First-principles data

At the r2SCAN+rVV10 level, a neutral S vacancy (V_S) in Ca3Cd2As2S2 [R-3m, rhombohedral] (S-rich) shows an E_f of 5.3 eV.
At the band alignment in G0W0 (on r2SCAN's bands) level, the Ba2NdAlO5(10-1) surface [P2_1, monoclinic] (remark: 4f levels left out) shows an ionisation energy of the most stable surface (G₀W₀) of 6.81 eV and a G0W0 electron affinity of 0.80 eV.
At the r2SCAN+U level, CsNiO2 [I-42d] shows an atomic volume of 18 Å^3/atom.
According to r2SCAN+rVV10, the Sr4GeTe2(001) surface [I-42d, tetragonal] has a γ_surf of 0.7 J/m2.
At the HSE06 level, RbSc(CO3)2 [R-3, rhombohedral] shows a calculated Eg of 5.4 eV.
According to r2SCAN, the AlTiO3(11-23) surface [R-3, rhombohedral] has a γ_surf of 1.7 J/m2.
According to r2SCAN, the Zr4NbGe3(321) surface [I4/mcm, tetragonal] has a γ_surf of 1.9 J/m2.
According to HSE06, CuBS2 [I-42d, tetragonal] has a calculated minimum vertical gap between the valence and conduction bands of 2.74 eV, a density of 4.06 g/cm^3 and an energy above the convex hull of competing phases of -47 meV atom⁻¹. In the lab, CuBS2 (I-42d) shows a band gap of 3.61 eV (powder, UV-Vis diffuse reflectance).